Simulation summary

* orthorhombic C2H6Br5SeTa (Cmc21, orthorhombic): rVV10 volume 19.6 Å^3/atom
* triclinic C2F6Hg2O6S2 (P-1, triclinic), at 1.5 GPa: rVV10 volume 13.5 Å^3/atom; vs measured: C2F6Hg2O6S2 (P-1) at ambient pressure: volume 15.53 Å³/atom (diffraction)
* cubic CrAl (Fd-3m, cubic), biaxially strained by +1.5% in the (110) plane: PET-OMat-S (machine-learned potential) volume 13.3 Å^3/atom
* trigonal ordered PtSe1.2Te0.8 (P-3m1, trigonal), uniaxially strained by +1.5% along [1-100]: r2SCAN+D3(BJ) volume 22.2 Å^3/atom
* monoclinic MgSnP2O8 (C2/m, monoclinic): HSE06 volume 11.5 Å^3/atom
* hexagonal Mo4AlGeC2 (P-6m2, hexagonal), biaxially strained by +2.4% in the (10-10) plane: HSE06 volume 13.5 Å^3/atom
* tetragonal Ru2CoAl (P4/mmm, tetragonal): PET-OMat-S (machine-learned potential) volume 12.9 Å^3/atom
* tetragonal AuInGeSe4 (I-4, tetragonal): PET-OMat-S (machine-learned potential) volume 27.2 Å^3/atom
* rhombohedral Mg3La4Sn (R-3m, rhombohedral): MS-PBEl volume 30.9 Å^3/atom
* tetragonal SrZrO3, at 3 GPa: rigid-ion Morse (force field) volume 13.9 Å^3/atom; vs measured: SrZrO3 (Pnma) at ambient pressure: volume 13.79 Å³/atom (diffraction)
* tetragonal NaNbWO6 (P-421m, tetragonal): r²SCAN volume 12.4 Å^3/atom
* rhombohedral Sc4PtInAlGa (R3m, rhombohedral): PBEsol volume 19.1 Å^3/atom
* cubic Pb7SnSe8 (Fm-3m, cubic): r²SCAN volume 29.2 Å^3/atom
* monoclinic C2H6Hg2O6S2 (C2/c, monoclinic), at 6 GPa: r2SCAN+D3(BJ) volume 10.3 Å^3/atom
* YPt2Sn (P63/mmc), +1.5% uniaxial strain along [1-100]: PBEsol volume 19.8 Å^3/atom
* orthorhombic Mo3RuCN (Imm2, orthorhombic), uniaxially strained by +0.5% along [100]: PBEsol volume 11.8 Å^3/atom
* rhombohedral CrCl3 (R-3): r2SCAN+rVV10 volume 21.9 Å^3/atom; vs measured: CrCl3 (P3212): volume 22.60 Å³/atom (diffraction)
* trigonal InTe2 (P-3m1, trigonal): PBEsol volume 29.4 Å^3/atom
* trigonal TaMoSi2C4 (P3m1, trigonal), ordered P3m1 structure with 40% unlike-atom pairs: PET-MAD-S 1.6 (machine-learned potential) volume 11.9 Å^3/atom
* rhombohedral C4Cl3CoO4Ge (R3, rhombohedral), at 1 GPa: r2SCAN+rVV10 volume 17.4 Å^3/atom
* monoclinic C31H19N3 (Cc, monoclinic): rVV10 volume 9.9 Å^3/atom; vs measured: volume 10.31 Å³/atom (102 K, diffraction)
* tetragonal Sr2Pt3Sb4 (P-4m2, tetragonal): r²SCAN volume 25.9 Å^3/atom
* monoclinic Li5SbO4 (C2/m, monoclinic): LDA volume 10.9 Å^3/atom
* orthorhombic Cu2ZnSiS4, uniaxially strained by +0.75% along [001]: r²SCAN volume 18.0 Å^3/atom; vs measured: unstrained Cu2ZnSiS4 (Pmn21): volume 18.26 Å³/atom (296 K, diffraction)